Computed values

HSEsol predicts that the (101̄1) surface plane of hexalithium uranate (Li₆UO₆) [R3̄m, rhombohedral] (10.3 Å thin film) has a conduction band minimum below the vacuum level of 1.64 eV.
hybrid DFT (HSE06) gives Sn on the Al site in SrTiPt₂Al [I4̄m2, tetragonal] (1-in-5 replacement) an energy of substitution of 0.56 eV.
r2SCAN-L predicts that WPd2 [Immm] has an average DOS within approximately ±0.4 eV of the Fermi level of 0.559 states/eV per atom.
DFT (r2SCAN) gives a neutral Cu-on-Ga antisite defect in MnCu₂Ga [P4/mmm, tetragonal] (32-atom supercell) an average outward displacement of the defect's nearest neighbors of -0.025 Å and a greatest distance moved by any host atom of 0.028 Å.
DFT-PBEsol gives MgMnGe [P4/nmm, tetragonal] a length of lattice vector a of 3.829 Å, a lattice parameter c of 6.451 Å, a ρ_calc of 5.332 g/cm3, a mean nearest-neighbor separation of 2.558 Å and a minimum distance between any two atoms of 2.448 Å. Measurements on it find a = 3.963, c = 6.55 Å (diffraction).
DFT-PBEsol gives a neutral Mn vacancy in MnCu₃Te₄ [P4̄3m, cubic] (32-atom cell, chemical potentials of the pure elements) a formation energy of 1.54 eV.
DFT-PBEsol gives Zr on the Hf site in Hf₂V₂C₃ [C2/m, monoclinic] (1-in-10 replacement) an average DOS within approximately ±0.4 eV of the Fermi level of 0.411 states/eV per atom.
AM05 predicts that As substituting for P in Nb4CoP [P4/mcc] (1 in 4) has an average DOS within approximately ±0.4 eV of the Fermi level of 0.881 states/eV per atom.
LDA (VWN) gives In on the Sn site in YRh₂Sn [I4/mmm, tetragonal] (1-in-8 replacement) an average DOS within approximately ±0.4 eV of the Fermi level of 0.455 states/eV per atom.
DFT (r2SCAN) predicts that the (001) TiTaB₃ surface [Cmcm, orthorhombic] (10.7 Å thin film) has an E_vac − EF of 4.35 eV.
DFT-PBEsol predicts that SrNiCuGa [R3m] has an average DOS within approximately ±0.4 eV of the Fermi level of 0.551 states/eV per atom.
HISS gives an ultrathin sheet of Ti₂MnTe₆ [C2/m, monoclinic] (2 layers thick) a total magnetic moment per atom of 0.39 μB per atom.